DFT-PBE run on Sn2SSe (#25), ε_biax = -1% in the (001) plane finished: lattice constant a = 4.151 Å, lattice constant b = 5.901 Å, lattice constant c = 4.329 Å, density = 5.456 g/cm³, mean distance to the nearest neighbour = 2.844 Å, shortest distance from Sn to its first shell of neighbours = 2.770 Å
DFT-PBE run on Sn2Pb2SeSTe2 (#6), ε_biax = +0.5% in the (001) plane finished: lattice constant a = 7.708 Å, lattice constant b = 4.447 Å, lattice constant c = 7.708 Å, density = 6.790 g/cm³, mean distance to the nearest neighbour = 3.027 Å, shortest distance from Pb to its first shell of neighbours = 2.899 Å
DFT-PBEsol run on W2ReO9 (P-3m1) finished: lattice constant a = 5.367 Å, lattice constant c = 6.570 Å, density = 7.072 g/cm³, mean distance to the nearest neighbour = 1.886 Å, shortest distance from O to its first shell of neighbours = 1.880 Å, longest distance from O to its first shell of neighbours = 1.917 Å
DFT-PBE run on Zr3HfN4 (#65), ε_biax = +0.8% in the (010) plane finished: lattice constant a = 6.534 Å, lattice constant b = 9.138 Å, lattice constant c = 3.264 Å, density = 8.661 g/cm³, mean distance to the nearest neighbour = 2.272 Å, shortest distance from Zr to its first shell of neighbours = 2.285 Å
DFT-PBE run on TiVP2 (Imm2), +2.4% biaxial strain in the (010) plane finished: lattice constant a = 3.275 Å, lattice constant b = 3.190 Å, lattice constant c = 11.37 Å, density = 4.493 g/cm³, mean distance to the nearest neighbour = 2.451 Å, shortest distance from P to its first shell of neighbours = 2.414 Å
DFT-PBE run on Fe10Re2Tb (#71) finished: lattice constant a = 4.687 Å, lattice constant b = 8.454 Å, lattice constant c = 8.622 Å
DFT-PBEsol run on TiZrHf2O8 (#21), ε_biax = +1.2% in the (001) plane finished: lattice constant a = 5.629 Å, lattice constant b = 10.45 Å, lattice constant c = 5.489 Å, density = 6.418 g/cm³, mean distance to the nearest neighbour = 2.006 Å, shortest distance from Zr to its first shell of neighbours = 2.084 Å
r2SCAN+D3(BJ) run on AlB7N8 (#42) finished: lattice constant a = 5.172 Å, lattice constant b = 12.91 Å, lattice constant c = 8.958 Å, density = 2.384 g/cm³, mean distance to the nearest neighbour = 1.471 Å, shortest distance from Al to its first shell of neighbours = 1.650 Å
DFT-r2SCAN run on Ge3C2S2 (#143) finished: lattice constant a = 9.757 Å, lattice constant c = 3.311 Å, density = 3.723 g/cm³, mean distance to the nearest neighbour = 1.972 Å, shortest distance from S to its first shell of neighbours = 2.212 Å, longest distance from S to its first shell of neighbours = 2.344 Å
DFT-PBEsol run on GeSiC (P3m1) finished: lattice constant a = 3.284 Å, lattice constant c = 8.848 Å, density = 4.529 g/cm³, mean distance to the nearest neighbour = 2.014 Å
DFT-PBE run on GeSiO4 (P21212), at 4 GPa finished: lattice constant a = 4.220 Å, lattice constant b = 4.677 Å, lattice constant c = 5.238 Å, density = 5.290 g/cm³, mean distance to the nearest neighbour = 1.819 Å, shortest distance from Si to its first shell of neighbours = 1.791 Å
DFT-PBEsol run on Pb2SnTiO6 (P4/mmm), at 9 GPa finished: lattice constant a = 3.948 Å, lattice constant c = 7.850 Å, density = 9.189 g/cm³, mean distance to the nearest neighbour = 2.101 Å, shortest distance from Pb to its first shell of neighbours = 2.732 Å, longest distance from Pb to its first shell of neighbours = 2.835 Å
DFT-PBEsol run on TaTiBa2O6 (#123) finished: lattice constant a = 4.039 Å, lattice constant c = 8.088 Å, density = 7.544 g/cm³, mean distance to the nearest neighbour = 2.168 Å
DFT (LDA) run on WZ GaAs finished: lattice constant a = 3.969 Å, lattice constant c = 6.544 Å, density = 5.382 g/cm³, mean distance to the nearest neighbour = 2.435 Å, shortest distance from As to its first shell of neighbours = 2.435 Å, longest distance from As to its first shell of neighbours = 2.447 Å; vs experimental value: a = 3.989, c = 6.564 Å (powder); GaAs (cubic, F-43m): density 5307 kg/m³, or 5.307 g/cm³ (single crystal)
DFT-PBE run on InGa3N4 (P-6m2) finished: lattice constant a = 3.488 Å, lattice constant c = 9.608 Å, density = 6.234 g/cm³, mean distance to the nearest neighbour = 2.014 Å
DFT-PBEsol run on NiTi (#129) finished: lattice constant a = 3.061 Å, lattice constant c = 5.608 Å, density = 6.733 g/cm³, mean distance to the nearest neighbour = 2.473 Å, shortest distance from Ti to its first shell of neighbours = 2.473 Å, longest distance from Ti to its first shell of neighbours = 3.061 Å; vs experimental value: NiTi (phase not stated): density 6.45 g/cm³ (near-equiatomic alloy)